DFT results

Q: What does GGA-PBEsol give for orthorhombic Pb3ZnSSe3 (space group Amm2) (under an applied pressure of 1.5 GPa)?
A: The atomic volume is 25.8 Å³ per atom.

Q: What does MACE-MPA-0 (machine-learned potential) give for hexagonal MnFeGe (+1% strain applied along the [1-100] axis)?
A: The E(ε) − E(0) is 0.538 meV/atom and the applied uniaxial stress (σ > 0 for tension) is 1.324 GPa.

Q: What does r²SCAN give for Cs2MnF5 (space group P4/mmm) (remark: not the ground state)?
A: The largest atomic spin magnetic moment is 3.297 μ_B.

Q: What does PET-OMAD-S+D3(BJ) (machine-learned potential) give for In7P2As4Sb (space group R3m)?
A: The B0 is 58 GPa.

Q: What does BEEF-vdW give for Ir3B2 (space group Imma) (-1% uniaxial strain along [001])?
A: The electronic density of states near the Fermi level (within about 0.2 eV) is 0.367 states/eV per atom.

Task: estimate the GGA-PBEsol result for orthorhombic Mg2In4AlZnSn4 (space group I222) ((010) biaxial strain, ε = -1%) (remark: doubtful).
Answer: E(ε) − E(0) 1.307 meV/atom

Q: What does GGA-PBEsol give for orthorhombic Zn6SSe2Te3 (space group Pmm2) (remark: doubtful)?
A: The static εr is 11.2.

Q: What does HSE give for orthorhombic Ta2Pt2GeSi (space group Pmc21)?
A: The calculated bandgap energy is 0.00 eV.

Task: estimate the LC-ωPBE result for orthorhombic YLuTa2N4O2 (space group Fmm2).
Answer: calculated bandgap energy 6.56 eV

Q: What does GGA-PBEsol give for tetragonal Ta4Os2NiPdSn4 (space group I-4) ((001) biaxial strain, ε = +3%)?
A: The E(ε) − E(0) is 27.89 meV/atom and the avg. in-plane stress (+ = tension) is 7.588 GPa.

Task: estimate the HSE03 result for tetragonal Y2W (space group I4/mmm).
Answer: wavenumber of the lowest-lying optical phonon at the Brillouin zone centre (negative if imaginary) 99.64 cm⁻¹

Task: estimate the r²SCAN result for rhombohedral MnO (space group R3m) (remark: not the ground state).
Answer: mass per unit volume 4.330 g cm⁻³, average nearest-neighbor distance 2.065 Å, a 3.408 Å, unit-cell edge length c 24.34 Å and ⟨d⟩ from the Mn site to its 4 NNs 2.068 Å
When MnO (Fm-3m) is measured, the density is 5.46 g/cm³ (298 K).

Task: estimate the EAM (force field) result for orthorhombic CoPt3Ni4 (space group Imm2) (remark: without LO-TO splitting).
Answer: top zone-centre optical mode 267 cm⁻¹

Q: What does MACE-MPA-0 (machine-learned potential) give for Al3PtAu2 (space group P4/mmm) (remark: doubtful: it relaxed to a cell whose proportions differ from the given one's by over 8%)?
A: The atomic volume is 15.7 Å³ per atom.

Task: estimate the PET-OMat-S (machine-learned potential) result for rhombohedral Fe4NiGa2 (space group R-3m).
Answer: shear modulus (VRH average) 64.07 GPa, VRH-averaged elastic modulus E 167.8 GPa, C11 272.5 GPa, C12 103.4 GPa, C13 73.41 GPa and C33 278.9 GPa

Q: What does LDA give for K2CuCoH6 (space group P-3m1)?
A: The average electron effective mass is 0.80 m0.

Task: estimate the LDA result for LaSi3 (space group Pm-3m).
Answer: B0 88 GPa

Task: estimate the MACE-MPA-0 (machine-learned potential) result for tetragonal SrTiNiAs2 (space group I-4m2).
Answer: B0 68 GPa

Task: estimate the MACE-MPA-0 (machine-learned potential) result for tetragonal Ru2NiGe2 (space group I4mm).
Answer: E_f -0.15 eV per atom

Task: estimate the r²SCAN result for tetragonal ZrPt3 (space group I4/mmm).
Answer: electronic density of states near the Fermi level (within about 0.2 eV) 0.397 states/eV per atom, Fermi velocity averaged over the Fermi surface 4.639 10⁵ m/s, shear modulus (VRH average) 100.0 GPa, VRH-averaged elastic modulus E 262.9 GPa, C11 326.3 GPa and C12 191.3 GPa

Task: estimate the GGA-PBEsol result for Fe2Co4Si3Ge (space group Pmm2) (-1% uniaxial strain along [001]).
Answer: a 3.742 Å, lattice parameter b 4.836 Å, unit-cell edge length c 6.442 Å, mass per unit volume 7.183 g cm⁻³, average nearest-neighbor distance 2.332 Å and shortest bond length from Si to its first coordination sphere 2.300 Å

Task: estimate the LDA result for thiourea (CH4N2S) (space group Pnma).
Answer: atomic volume 9.3 Å³ per atom
In experiments on CH4N2S (Pnma), the volume is 11.27 Å³/atom (diffraction).

Task: estimate the MACE-MPA-0 (machine-learned potential) result for RbRuO3 (space group R-3m).
Answer: atomic volume 16.1 Å³ per atom

Q: What does GGA-PBEsol give for tetragonal Sc2MnCdC (space group P4/mmm) (remark: not the ground state; doubtful)?
A: The electronic density of states near the Fermi level (within about 0.2 eV) is 0.681 states/eV per atom, the shear modulus (VRH average) is 81.93 GPa, the VRH-averaged elastic modulus E is 203.7 GPa, the C11 is 265.1 GPa, the C12 is 20.85 GPa and the C13 is 71.45 GPa.

Q: What does r²SCAN give for tetragonal WPd3Cu2 (space group P4/mmm) ((001) biaxial strain, ε = -2%)?
A: The electronic density of states near the Fermi level (within about 0.2 eV) is 0.570 states/eV per atom and the avg. in-plane stress (+ = tension) is -4.622 GPa.

Task: estimate the r²SCAN result for rhombohedral ScInSe2 (space group R-3m).
Answer: calculated bandgap energy 0.38 eV

Q: What does GGA-PBEsol give for monoclinic Ir2Sb5O12 (space group C2/m) (lattice fixed to that of Ir2Bi5O12)?
A: The electronic density of states near the Fermi level (within about 0.4 eV) is 0.289 states/eV per atom.

Q: What does r²SCAN give for PdAuAg2Sn6 (space group P2) (+0.8% uniaxial strain along [100])?
A: The atomic volume is 23.5 Å³ per atom.

Task: estimate the r²SCAN result for monoclinic Mo2ReSnS8 (space group Pm).
Answer: electronic density of states near the Fermi level (within about 0.4 eV) 0.272 states/eV per atom

Task: estimate the PBEsol+SOC result for tetragonal NpGa3 (space group P4/mmm) (+0.75% strain applied along the [110] axis) (remark: not the ground state).
Answer: electronic density of states near the Fermi level (within about 0.4 eV) 1.524 states/eV per atom, largest atomic spin magnetic moment 3.030 μ_B and magnitude of the largest atomic orbital magnetic moment 3.032 μ_B
Experiment gives unstrained NpGa3 (Pm-3m) an ordered moment of 1.5 μB (for Np, Mössbauer spectroscopy).

Task: estimate the r2SCAN+D3(BJ) result for monoclinic In4Hf3PbTe4 (space group Pm).
Answer: atomic volume 28.8 Å³ per atom

Task: estimate the HSE result for SrLaVO4 (space group Cmmm) (remark: doubtful: the cells may be in different spin or electronic states, so their differences needn't come from the stated change).
Answer: calculated bandgap energy 1.94 eV